Hf2Al (space group I4/mmm); PBEsol; mean atomic volume: 19.7 Å3/atom
Cu3Au-type MnNi3, biaxially strained by +1.6% in the (001) plane; HSE06; mean atomic volume: 11.7 Å3/atom [measured: unstrained MnNi3 (Pm-3m): volume = 11.60 Å³/atom (diffraction)]
Ni2Ge (space group P6_3/mmc); PET-OMat-S (machine-learned potential); mean atomic volume: 11.8 Å3/atom
Ag2ZnCl4 (space group I-4); HISS+SOC; mean atomic volume: 27.6 Å3/atom
ZrCoZn (space group Cmcm); HISS; mean atomic volume: 15.0 Å3/atom
antiperovskite Ni3ZnC, biaxially strained by +1.6% in the (001) plane; optB88-vdW; mean atomic volume: 11.0 Å3/atom
Mg2PbSnSe4 (space group P2/m); PBEsol; mean atomic volume: 24.0 Å3/atom
TaMoCo2 (space group Pmmm); PBEsol; mean atomic volume: 13.1 Å3/atom
half-Heusler MgAgSb; PET-OMAD-S (machine-learned potential); mean atomic volume: 22.6 Å3/atom [measured: MgAgSb (I-4c2): volume = 22.27 Å³/atom (diffraction)]
Zr3CoNi2Si3 (space group P-62m); PBEsol; mean atomic volume: 14.4 Å3/atom
VRuCuZn (space group F-43m); HSEsol (remark: doubtful); mean atomic volume: 12.9 Å3/atom
AgNaSn2Cl6 (space group R3); PET-MAD-S 1.6 (machine-learned potential); mean atomic volume: 29.4 Å3/atom
FrTl2NbSe4 (space group I-42m); r2SCAN+D3(BJ)-ATM; mean atomic volume: 34.7 Å3/atom
Hf4AgCu (space group P4/mmm); LAK; mean atomic volume: 20.4 Å3/atom
TiPtSi (space group Pnma); TM; mean atomic volume: 14.6 Å3/atom
MgTi2Ir (space group Fm-3m); PET-OMAD-S (machine-learned potential); mean atomic volume: 15.6 Å3/atom
Ti3InB4 (space group Pmmm); HSE06; mean atomic volume: 10.9 Å3/atom
LuAlCl6 (space group C2); r2SCAN+D3(BJ); mean atomic volume: 25.3 Å3/atom
Sr2RhAl (space group R3m); vdW-DF2; mean atomic volume: 34.1 Å3/atom
Mg2AsN3 (space group Cmc2_1); LDA; mean atomic volume: 11.7 Å3/atom
Ti2SnC (space group R3m); PET-OMat-S (machine-learned potential); mean atomic volume: 15.1 Å3/atom
SrPtGe3 (space group I4mm), 5 GPa; SevenNet-0 (machine-learned potential); mean atomic volume: 20.0 Å3/atom
Ta3W2Mo (space group P2/m); EAM (force field); mean atomic volume: 16.8 Å3/atom
BaSrAg2P2 (space group P-3m1); PBEsol; mean atomic volume: 23.9 Å3/atom